Calculations on SiO2 (space group #230) (+1.5% biaxial strain in the (111) plane, other dimensions held) with DFT (PBEsol) yield a lowest zone-center optical phonon frequency (negative if imaginary) of 51.45 1/cm, an average ε_∞ of 2.046, a mean long-wavelength refractive index of 1.430 and a Δn (n_e − n_o) of -0.004. Experimentally, unstrained SiO2 (phase not stated) has an electronic permittivity of 2.3 (from n squared). Experimentally, unstrained SiO2 (quartz, P3121) has a refractive index of 1.544 (optical frequencies) and a size of the birefringence of 0.009 (amethyst quartz).
With DFT (r2SCAN), we obtain for Nb6Cr (space group C2/m) (+1% biaxial strain in the (010) plane) a longest Nb–X distance (X = first-shell neighbor) of 3.425 Å and an ε_⊥ (normal to the (010) plane) of -1.157 %.
With TPSSh, we obtain for RbLiH2Br2Cl2 (space group P1) (remark: doubtful: it includes the strain energy of another functional's geometry) an energy relative to the C2 ordering with 67% unlike pairs of 2.303 meV/atom.
Calculations on BaMgAg2Al (space group #22) (F222 order) with DFT (r2SCAN) yield an E_form of -0.21 eV atom⁻¹.
With DFT (PBEsol), we obtain for VPt3 (space group Pm-3m) (at 1.5 GPa) an atomic volume of 14.4 Å³ per atom. Experimentally, VPt3 (Pm-3m) at ambient pressure has a volume of 14.49 Å³/atom (diffraction).
With r2SCAN+D3(BJ), we obtain for Sr10N4SeS3 (space group #1) (-2% biaxial strain in the (010) plane) an electron effective mass of 0.32 mₑ.
Calculations on Ba3Ti2O7 (space group #44) with DFT (r2SCAN) yield a lattice constant a of 4.002 Å, a b of 21.30 Å, a c-axis length of 4.037 Å, a density of 5.980 g/cm3, a ⟨d_NN⟩ of 2.150 Å and a min. Ba–1NN distance of 2.742 Å.
With hybrid DFT (HSE06), we obtain for NaPbCoH6 (space group Cm) a computed electronic band gap of 2.67 eV.
Calculations on Fe2InSi (space group #123) (spins alternating (100) planes) with HISS yield a total magnetic moment per atom of 0.00 μB/atom.
With DFT (PBEsol), we obtain for CaGa4O7 (space group #15) an atomic volume of 13.6 Å³ per atom. Experimentally, CaGa4O7 (C2/c) has a volume of 13.36 Å³/atom (diffraction).
Calculations on Pd8Sn3 (space group #12) (+4.5% uniaxial strain along [100]) with DFT (r2SCAN) yield a strain energy per atom of 6.619 meV/atom and an axial stress under uniaxial loading (tensile positive) of 2.900 GPa.
Calculations on Mn2Co3Ga (space group #164) with DFT (r2SCAN) yield a density of states N(E) averaged over approximately E_F ± 0.4 eV of 0.683 states/eV per atom, a spin polarization around the Fermi energy of 42.23 % and a maximum spin magnetic moment on a single atom of 2.875 μB.